Q: What does r2SCAN+rVV10 give for α-germanium(II) selenide (Pnma, #62) (ε_[001] = +0.75%, uniaxial)?
A: The longest distance from Se to its first shell of neighbours is 2.560 Å and the mean transverse strain is -0.204 %.

When unstrained YNbO4 (β-fergusonite, C2/c) is measured, the density is 5.57 g/cm³ (calculated from cell).
Q: What does DFT (PBEsol) give for monoclinic YNbO4 (yttrium orthoniobate) (P2/c, #13) ((001) plane strained biaxially by +2.4%)?
A: The lattice constant a is 5.213 Å, the lattice constant b is 5.526 Å, the lattice constant c is 5.198 Å, the density is 5.488 g/cm³, the mean distance to the nearest neighbour is 1.975 Å and the shortest distance from Y to its first shell of neighbours is 2.277 Å.

Task: estimate the PET-MAD-S 1.6 (machine-learned potential) result for orthorhombic BaPbZr2O6 (Pmm2, #25) ((001) plane strained biaxially by +3%).
Answer: energy relative to the unstrained cell 22.36 meV/atom and mean in-plane stress, positive in tension 7.761 GPa

Q: What does DFT (PBEsol) give for tetragonal MnCoNi6 (P4/mmm, #123)?
A: The transverse speed of sound in a polycrystal is 3.410 km/s and the elastic Debye temperature is 514.9 K.

Q: What does MS2 give for monoclinic Mg5ZnO6 (P2/m, #10)?
A: The hole mass (harmonic mean over directions) is 1.237 m_e.

Task: estimate the rev-vdW-DF2 result for monoclinic ZnGeO2 (Cm, #8).
Answer: energy of formation -1.3 eV per atom

Task: estimate the PBE+U result for tetragonal CsRb2CoF5 (P4/mbm, #127).
Answer: net moment 0.3 μB per atom

Q: What does LAK give for hexagonal CdIn2GeO6 (P-6m2, #187)?
A: The volume is 14 Å³ per atom.

Q: What does DFT-LDA give for an ultrathin sheet of HfZrSn2S8?
A: The mean electron mass is 0.70 electron masses.

Task: estimate the LAK result for tetragonal Si2CGe (P-4m2, #115) (ε = +2% along [110], all other strain components zero).
Answer: calculated band gap 0.3 eV

Experiment gives Ni0.75Pd0.25 (alloy, Fm-3m) a saturation moment per atom of 0.59 μB.
Task: estimate the PW91 result for orthorhombic PdNi3 (Cmmm, #65).
Answer: net moment 0.6 μB per atom

In the lab, unstrained CV2 (Pbcn) shows a volume of 10.99 Å³/atom (diffraction).
Task: estimate the GFN1-xTB (tight binding) result for trigonal CV2 (P-3m1, #164) ((0001) plane strained biaxially by +1.5%).
Answer: volume 11 Å³ per atom

Q: What does PET-MAD-S 1.6 (machine-learned potential) give for trigonal Ge2Sn (P3m1, #156) ((0001) plane strained biaxially by -2.25%)?
A: The volume is 26 Å³ per atom.

Q: What does DFT (PBEsol) give for TiMo5N6 (C2/m)?
A: The volume is 10 Å³ per atom.

Q: What does DFT (PBEsol) give for tetragonal SmCe (P4/mmm, #123)?
A: The volume is 27 Å³ per atom.

Task: estimate the MACE-MPA-0 (machine-learned potential) result for VW (Cmmm) (-2% biaxial strain in the (001) plane).
Answer: energy relative to the unstrained cell 18.01 meV/atom and mean in-plane stress, positive in tension -9.994 GPa

Q: What does DFT (PBEsol) give for Ni4GeSi (P-6m2) (remark: doubtful: it includes the strain energy of another functional's geometry)?
A: The energy of formation is -0.4 eV per atom.

Q: What does DFT (PBE) give for chalcopyrite copper gallium ditelluride?
A: The volume is 28 Å³ per atom.

Task: estimate the DFT (PBE) result for rhombohedral ordered Ge0.5Sn0.5C (R3m, #160) (ε_[0001] = +2.4%, uniaxial).
Answer: mean transverse strain -0.217 %

Q: What does MACE-MPA-0+D3(BJ) (machine-learned potential) give for InGaN2 (P3m1) (P3m1 order with 50% unlike pairs)?
A: The volume is 13 Å³ per atom.

Q: What does r2SCAN meta-GGA give for hexagonal TiWN2 (P-6m2, #187) ((0001) plane strained biaxially by +1%)?
A: The mean Fermi velocity is 2.615 10⁵ m/s.

Q: What does GFN1-xTB (tight binding) give for monoclinic SnSi5C6 (Cm, #8)?
A: The volume is 12 Å³ per atom.

Q: What does DFT-LDA give for tetragonal ScGaAl2N4 (P-42m, #111)?
A: The mean electron mass is 0.90 electron masses.

Task: estimate the DFT (PBE) result for Ru3CoSi6 (P-4c2).
Answer: largest spin moment on one atom 0.000 μB

Q: What does DFT-LDA give for hexagonal GaB3N2P2 (P-6m2, #187)?
A: The lowest optical phonon at the zone centre (negative if imaginary) is 28.60 cm⁻¹.

Task: estimate the PET-OMat-S (machine-learned potential) result for tetragonal Ba2FeNbO6 (barium ferroniobate) (P4/mmm, #123) (remark: not the ground state).
Answer: lowest optical phonon at the zone centre (negative if imaginary) -105.5 cm⁻¹

Q: What does HSEsol give for Sn2Ge2SeSTe2 (Pm) (+3% biaxial strain in the (001) plane) (remark: doubtful: the step to a band edge, which was taken from another method's bands, may not hold here)?
A: The calculated band gap is 0.7 eV.

Q: What does PET-MAD-S 1.6 (machine-learned potential) give for IrWO5 (Amm2) (+2% uniaxial strain along [010])?
A: The energy relative to the unstrained cell is 5.420 meV/atom and the uniaxial stress, positive in tension is 6.585 GPa.

Task: estimate the rev-vdW-DF2 result for trigonal VSiCSn (P3m1, #156).
Answer: energy of formation 0.7 eV per atom

Q: What does PW91 give for tetragonal CoNi2Si6 (I4/mmm, #139)?
A: The density of states within about 0.2 eV of the Fermi level is 0.174 states/eV per atom.

Q: What does PET-OMat-S (machine-learned potential) give for Mn2CoGaN (P4/mmm)?
A: The shear modulus (Hill average) is 77.38 GPa, the Young's modulus (Hill average) is 202.8 GPa, the elastic constant C11 is 318.2 GPa, the elastic constant C12 is 136.2 GPa, the elastic constant C13 is 102.6 GPa and the elastic constant C33 is 291.3 GPa.

Q: What does DFT (PBEsol) give for rhombohedral ordered Sc0.5Ga0.5N (R-3m, #166) (same cell size and shape as ScAlN2)?
A: The lowest optical phonon at the zone centre (negative if imaginary) is 157.3 cm⁻¹.